[HSE06@PBE] Li3AlGa2O6 (space group C2/m): computed band gap = 3.54 eV
[AM05] In3PSbAs (space group Pmm2): computed band gap = 0.00 eV
[r²SCANh] GaAlAs2 (space group P3m1): computed band gap = 1.73 eV
[PBE] Al3YN4 (space group Cmmm): computed band gap = 1.75 eV
[r2SCAN] KNaHCl (space group I-4m2): computed band gap = 4.20 eV
[r²SCAN+rVV10] (100)-oriented SnPb4Se5 surface (space group I4/mmm), film thickness 4.3 Å: computed band gap = 1.56 eV
[HSE06] CdZn3Se4 (space group I-42m): computed band gap = 2.14 eV; vs lab value: CdZn3Se4 (alloy, F-43m): band gap 2.46 eV (film, 15 K, photoluminescence)
[HSE06] Cd2HgSeTe2 (space group P3m1), (11-20) surface, 4.5 Å film: computed band gap = 2.36 eV
[HSE06] (010)-oriented GaIn3As2Sb2 surface (space group Cm), film thickness 8.8 Å: computed band gap = 1.38 eV
[HSE06@PBE] (001)-oriented rocksalt AgCl surface, film thickness 16.9 Å: computed band gap = 2.51 eV; vs lab value: bulk AgCl (rock-salt, Fm-3m): band gap 3.2 eV (300 K, indirect)
[r2SCAN] (100)-oriented GaInAs2 surface (space group Pmn21), film thickness 16.5 Å: computed band gap = 1.03 eV; vs lab value: Ga0.5In0.5As (alloy): band gap 0.8 eV (polycrystal, 100 K, direct, n = 5e16 to 2.5e18 cm-3, photoconductivity)
[mBJ] AlGa3O6 (space group R3): computed band gap = 5.36 eV; vs lab value: Al0.5Ga1.5O3 (alloy, monoclinic beta, C2/m): band gap 5.15 eV (film, XPS energy loss onset)
[PBE] NiCu3 (space group R-3m), (11-20) surface, 6.2 Å film: computed band gap = 0.00 eV; vs lab value: bulk Cu0.75Ni0.25 (alloy, Fm-3m): band gap 0 eV (metallic, no gap)
[PBE+D3] MgO (space group Fm-3m): computed band gap = 4.74 eV; vs lab value: band gap 7.8 eV
[PBE] Al3As2Sb (space group I-4m2): computed band gap = 1.20 eV
[WC] Ti3CN2 (space group I4/mmm): computed band gap = 0.00 eV
[HSE06@PBE] rhombohedral Bi2Se3 (space group R-3m), two-dimensional crystal, number of layers: 1: computed band gap = 1.43 eV; vs lab value: Bi2Se3 (tetradymite-type layered, R-3m): optical gap 0.58 eV (few layers, film, 4 layers, optical absorption)
[HSE06] ScGaN2 (space group Pmmn): computed band gap = 2.74 eV
[PBEsol] ZrHfSi2, (100)-oriented film, around 11 Å in thickness, indices relative to the ordered structure's axes: computed band gap = 0.00 eV
[HSE06@PBE] 2H-SiGe: computed band gap = 0.97 eV; vs lab value: Si0.5Ge0.5 (alloy, amorphous): optical gap 1.45 eV (film, hydrogenated a-Si,Ge:H, about 50 at.% Ge, glow discharge, Tauc plot)
[HSE06@PBE] (010)-oriented HgP4 surface (space group P21/c), film thickness 15.6 Å: computed band gap = 1.06 eV
[r2SCAN] (001)-oriented InCl surface (space group Cmcm), film thickness 20.3 Å: computed band gap = 1.76 eV
[HSEsol] (111)-oriented cuprite-type Ag2O surface, film thickness 5.4 Å: computed band gap = 1.65 eV; vs lab value: bulk Ag2O (Pn-3m): band gap 1.2 eV (approximate value)
[HSE03] Al5P2As3 (space group R3m): computed band gap = 1.90 eV